tetragonal Fe6PdNi (P4/mmm), -4.5% (001) biaxial strain, out-of-plane dimension fixed by DFT-PBEsol (remark: doubtful) -> density of states within about 0.2 eV of the Fermi level 1.116 states/eV per atom, spin polarisation near the Fermi level -33.04 %, energy relative to the unstrained cell 68.81 meV/atom
Sn3Se4S2, nanosheet, ΔL/L0 = +2% along the in-plane direction orthogonal to a shortest lattice vector, other dimensions clamped by HSE06@PBE -> ionization potential 6.8 eV
tetragonal KCuO (I4/mmm) by RPBE -> mean electron mass 0.59 electron masses
hcp Tm, -2% uniaxial deformation along [11-20] by PET-OMat-S (machine-learned potential) -> volume 30 Å³ per atom [expt.: unstrained Tm (P63/mmc): volume = 30.27 Å³/atom (diffraction)]
trigonal Ge2SbGaTe5 (P3m1), P3m1 ordered phase, 20% dissimilar pairs by SCAN -> density of states within about 0.4 eV of the Fermi level 0.358 states/eV per atom
WSeTe (P-3m1) by PBE+D3(BJ) -> volume 22 Å³ per atom
AgCl (P63mc) by DFT (LDA) -> hole mass (harmonic mean over directions) 0.670 m_e
TaNb2P3 (I4/mmm) by DFT-r2SCAN -> volume 16 Å³ per atom
monoclinic Hg2SSe (Cm) by PET-OMAD-S (machine-learned potential) -> lowest optical phonon at the zone centre (negative if imaginary) 15.45 cm⁻¹
delta′-Ti2N by DFT (LDA) -> density of states within about 0.2 eV of the Fermi level 0.397 states/eV per atom
rhombohedral Li2NbPO6 (R3) by DFT (LDA) -> volume 9 Å³ per atom
orthorhombic ZrNb2N3 (Immm), biaxially strained by +1.2% in the (100) plane by PET-OMat-S (machine-learned potential) -> volume 12 Å³ per atom
L10 PtZn (P4/mmm) by DFT-PBE -> lattice constant a 2.878 Å, density 14.86 g/cm³, mean distance to the nearest neighbour 2.689 Å, shortest distance from Pt to its first shell of neighbours 2.689 Å, longest distance from Pt to its first shell of neighbours 2.878 Å [expt.: a = 2.864, c = 3.51 Å (diffraction)]
orthorhombic ZrWS2 (Pmm2) by GFN1-xTB (tight binding) (remark: doubtful: it relaxed to a cell whose proportions differ from the given one's by over 8%) -> calculated band gap 0.0 eV
orthorhombic BaPbTi2O6 (Pmm2) by DFT-PBEsol -> volume 13 Å³ per atom
NiAs-type BaO (P63/mmc), biaxially strained by -0.5% in the (0001) plane by DFT-PBE -> volume 21 Å³ per atom